Calculated properties

* MgCu4In in F-43m: PBE compression modulus 99 GPa
* zircon-type CrYO4: r²SCAN theoretical band gap 0.00 eV
* GeSi2O6 in C2/c: PBE density 2.96 g/cc, formation energy with respect to competing phases 22 meV/atom, atomisation energy per atom 5.88 eV/atom
* MnSb2 in Pnnm: LDA density 8.44 g/cc, DOS at the Fermi level 0.40 per eV per atom
* Hg8O5Br2 in P1: r²SCAN+rVV10 magnetic moment 0.00 μ_B/atom
* In2HoSmO6 in Amm2: optB86b-vdW (remark: 4f moments left out) magnetic moment 0.00 μ_B/atom
* Cu2Si2S5 in C2: HSEsol theoretical band gap 3.02 eV
* Li4K2S3 in I4/mmm: r²SCAN ΔHf -1.44 eV/atom
* Mn3P2 in P-4m2: r²SCAN ΔHf -0.52 eV/atom
* Zn2MnPd2O8 in C2/m: r²SCAN+rVV10 ΔHf -1.22 eV/atom
* In2KF7 in Cmmm: PBEsol ΔHf -2.57 eV/atom
* Ni20Ti3Si6 in Fm-3m: r²SCAN V/N 11.6 Å³/atom
* SnIn2BaS6 in P1: r²SCAN+rVV10 magnetic moment 0.00 μ_B/atom
* PbNd2O2 in I4/mmm: r²SCAN V/N 23.0 Å³/atom
* SnBr2 in P63/m: r²SCAN+rVV10 magnetic moment 0.00 μ_B/atom
* ZnYCsSe3 in Cmcm: r²SCAN+rVV10 density 4.90 g/cc, formation energy with respect to competing phases -27 meV/atom, atomisation energy per atom 4.15 eV/atom; vs measured: density 4.864 g/cm³ (orthorhombic, single crystal, 153 K, X-ray density)
* Li2ZnSiS4 in I-4: HSE06 theoretical band gap 4.45 eV; vs measured: Li2ZnSiS4 (orthorhombic): band gap 3.9 eV
* LuTl2NaF6 in Fm-3m: DD-RSH-CAM with spin-orbit coupling theoretical band gap 7.48 eV
* Ce2FeGa6 in Fm-3m: r²SCAN site magnetic moment (max.) 2.63 Bohr magnetons, saturation magnetization 0.04 T, magnitude of the spin polarization at the Fermi level 40 %, ferromagnetic stabilization energy relative to the lowest competing magnetic order -16 meV per magnetic atom
* LiScIr2H6 in Fm-3m: r²SCAN compression modulus 145 GPa
* Rb2Ga4O7 in P-31m: r²SCAN theoretical band gap 3.60 eV
* Au3La3Sb4 in I-43d: PET-MAD, harmonic, on a structure that the potential relaxed and DFT didn't MLIP-predicted lowest ω_opt(Γ) (< 0 if imaginary) 35 1/cm, maximum phonon frequency at Γ from a machine-learned interatomic potential (no NAC) 141 1/cm, lowest cell-doubling zone-boundary phonon frequency (MLIP, imaginary modes shown as negative) 33 1/cm, imaginary soft-mode frequency from an ML potential (most negative value, 0 if none) 0 1/cm, maximum phonon frequency (machine-learning potential) 142 1/cm, first moment of the normalised phonon DOS from a machine-learned potential 90 1/cm
* MnLiRbO2 in P-4m2: HSE06 theoretical band gap 1.46 eV
* AuUSi in P-6m2: r²SCAN V/N 21.3 Å³/atom; vs measured: volume 20.18 Å³/atom (diffraction)